Within PBEsol+U, the (11-20) facet of PdNiF6 (R-3, rhombohedral) (7.4 Å slab) is found to have a largest on-site spin moment of 1.776 Bohr magnetons.
Ga-site Ge (Ge(Ga)) in Ti10Ga6C (P-31m, trigonal) (substitution level 1/18) was studied in r2SCAN meta-GGA, where its cell length a equals 7.579 Å, its c equals 5.288 Å, its mean dopant–neighbour distance over the 12 closest atoms equals 2.833 Å and its per-atom volume change ΔV/V_0 equals -0.162 %.
Within r2SCAN meta-GGA, Ti4Nb3 (P2_1/m, monoclinic) is found to have a cell length a of 7.316 Å, a length of lattice vector b of 4.507 Å and a c of 8.099 Å.
Within SOGGA, the (110) facet of GaVO4 (Cmcm, orthorhombic) (13.8 Å slab) is found to have an E_vac − E_VBM of 4.16 eV.
Within SevenNet-0+D3(BJ) (machine-learned potential), Bi3InSb2Te9 (Cm, monoclinic) is found to have a bulk modulus K of 41 GPa.
TiV5W6 (Immm, orthorhombic) was studied in r2SCAN+SOC, where its density of states within about 0.4 eV of the Fermi energy equals 0.969 states/eV per atom.
Within mTASK, PdNb2S6 (C2/m, monoclinic) is found to have a density of states within about 0.4 eV of the Fermi energy of 0.097 states/eV per atom.
Within HSE12s, the (010) facet of Li2ZrO3 (Cmmm, orthorhombic) (19.0 Å slab) is found to have a theoretical bandgap of 5.48 eV. In experiments on bulk Li2ZrO3 (C2/c), the smallest direct gap is 5.5 eV (powder, UV-vis diffuse reflectance).
Within DFT (PBEsol), Hg2ZnCd7S4Se6 (Cm, monoclinic) is found to have an average volume per atom of 26.4 Å^3/atom.
Within r2SCAN meta-GGA, Mn3Rh2Se8 (C2/m, monoclinic) (remark: not the ground state) is found to have a largest on-site spin moment of 4.461 Bohr magnetons.
Within vdW-DF3-opt1, RhCu5 (P4/mmm) is found to have a density of states within about 0.2 eV of the Fermi energy of 0.676 states/eV per atom.
Within r2SCAN meta-GGA, a neutral Ni vacancy (next to 4 Co, 4 Fe and 4 Pt) in Fe3CoPt2Ni2 (Pmmm) (32-atom cell) is found to have a density of states within about 0.4 eV of the Fermi energy of 0.600 states/eV per atom, a spin polarisation of the electronic states near the Fermi level of -57.80 %, a net magnetic moment of the simulation cell (spin only) of 52.78 Bohr magnetons and a largest on-site spin moment of 3.244 Bohr magnetons.
A neutral interstitial C atom (C(i)) in Y3O (P6_322, hexagonal) (24-atom supercell, Y-rich conditions) was studied in MS-B86bl (remark: doubtful: it includes the strain energy of another functional's geometry), where its E_form equals -0.58 eV.
Within HISS, a neutral interstitial O atom (O(i)) in LiCaGaF6 (P312, trigonal) (supercell of 27 atoms) is found to have a theoretical maximum gap around the Fermi energy of 8.554 eV and a theoretical energy gap between occupied and unoccupied states of 8.554 eV.
Within MN12-SX, rock-salt InP (Fm-3m, cubic) is found to have a theoretical bandgap of 0.00 eV. Experimentally, InP (F-43m) has a band gap of 1.42 eV.
Ta3W5 (Im-3m, cubic) was studied in PET-MAD-S 1.6 (machine-learned potential), where its arithmetic mean of the Voigt and Reuss shear moduli equals 81.77 GPa, its E_Hill equals 215.5 GPa, its elastic constant C11 equals 299.8 GPa, its elastic constant C12 equals 145.6 GPa, its elastic constant C44 equals 85.05 GPa and its Γ-point frequency of the computational cell's topmost phonon branch equals 181.4 cm⁻¹.
Zn-site Ni (Ni(Zn)) in ecandrewsite (ZnTiO3) (25% Ni-doped) was studied in PBEsol+SOC, where its theoretical maximum gap around the Fermi energy equals 1.370 eV and its theoretical energy gap between occupied and unoccupied states equals 1.370 eV. When undoped ZnTiO3 (R-3) is measured, the band gap is 3.1 eV.
Within r2SCAN meta-GGA, the (11-20) surface of Ca3STe2 (P-3m1) (8.6 Å film) is found to have an E_surf of 0.68 J/m2.
A slab cut parallel to the (10-10) plane of Sc3As2S (roughly 10 Å in thickness, a {211} face of the cubic parent, outermost scandium substituted with indium) was studied in HSE06 hybrid DFT, where its work function equals 4.87 eV.
Within OFR2, Mn4SnO8 (C2/m, monoclinic) (remark: not the ground state) is found to have a largest on-site spin moment of 3.685 Bohr magnetons.
Within HISS, O-site Br (Br(O)) (site 1 of 3) in Ag2BiO3 (Pnn2, orthorhombic) (substitution level 1/12) (remark: doubtful) is found to have a theoretical maximum gap around the Fermi energy of 1.152 eV. In the lab, undoped Ag2BiO3 (orthorhombic Pnn2) shows a band gap of 1.25 eV (ceramic, spectroscopic ellipsometry).
Si-site Ga (Ga(Si)) (site 1 of 2) in PdSi3P4 (I-42m, tetragonal) (substitution level 1/12) was studied in TM, where its substitutional energy equals -0.06 eV.
Within BEEF-vdW, Ru-site Au (Au(Ru)) in MgRu2Ge2 (P4/mbm, tetragonal) (substitution level 1/12) (remark: doubtful: it includes the strain energy of another functional's geometry) is found to have a substitutional energy of 1.40 eV.
Within optB88-vdW, a neutral Mo-on-Hf antisite defect (Mo(Hf)) in Ba2HfMoO6 (Fm-3m, cubic) (supercell of 40 atoms) (remark: doubtful) is found to have a density of states within about 0.4 eV of the Fermi energy of 0.360 states/eV per atom, a spin polarisation of the electronic states near the Fermi level of 13.20 %, a net magnetic moment of the simulation cell (spin only) of 1.018 Bohr magnetons and a largest on-site spin moment of 0.988 Bohr magnetons.